Computed values

SrMg6Al2 (P4/mmm) (+0.75% biaxial strain in the (001) plane) was studied in r²SCAN, where its volume equals 24.4 Å³ per atom.
Within PBEsol, La$_2$Si$_2$O$_7$ (P2$_1$) is found to have a volume of 11.3 Å³ per atom. Measurements on La2Si2O7 (P-1) find a volume of 13.17 Å³/atom (diffraction).
Within HSE06, the cesium lanthanum lead fluoride CsLaPbF$_6$ (P321) (P3 site ordering, fraction of unlike pairs = 40%) is found to have a volume of 17.6 Å³ per atom.
Hf2PtNiSi4 (Pm) (-0.75% biaxial strain in the (001) plane) was studied in PET-OMat-S (machine-learned potential), where its volume equals 14.9 Å³ per atom.
Ga$_2$TeS (P4/mmm) (under an applied pressure of 2 GPa) was studied in r²SCAN, where its volume equals 21.1 Å³ per atom.
Ni7Cu2 (P-31m) was studied in PBEsol, where its volume equals 10.6 Å³ per atom.
Within PET-MAD-S 1.6+D3(BJ) (machine-learned potential), Hf4SnS3Se7 (P3m1) (+0.8% uniaxial strain along [1-100]) is found to have a volume of 24.5 Å³ per atom.
Within PET-MAD-S 1.6+D3(BJ) (machine-learned potential), the cadmium scandium sulfide CdSc$_2$S$_4$ (R$\bar{3}$m) is found to have a volume of 20.8 Å³ per atom.
Within MACE-MPA-0 (machine-learned potential), Sn5Ge10Si (P3m1) is found to have a volume of 26.7 Å³ per atom.
In$_5$N$_4$P (R3m) was studied in PET-MAD-S 1.6 (machine-learned potential), where its volume equals 17.3 Å³ per atom.
Within HSE06, intermetallic V$_6$WFe (Amm2) (-0.5% biaxial strain parallel to (001)) is found to have a volume of 12.9 Å³ per atom.
Ga$_3$AsSb$_2$ (Cm) was studied in PET-MAD-S 1.6 (machine-learned potential), where its volume equals 21.9 Å³ per atom.
Within r²SCAN, La2YSbP (Pmc21) is found to have a volume of 28.8 Å³ per atom.
Sn$_3$S$_2$Se$_4$ (P$\bar{3}$m1) (P$\bar{3}$m1 site ordering, fraction of unlike pairs = 17%) was studied in r2SCAN+D3(BJ), where its volume equals 25.2 Å³ per atom.
Within r²SCAN, the calcium ruthenium iridium oxide Ca$_2$RuIrO$_6$ (C2/m) is found to have a volume of 11.3 Å³ per atom.
intermetallic Hf$_2$Pt$_2$GaBi (P$\bar{4}$m2) was studied in PBEsol, where its volume equals 20.6 Å³ per atom.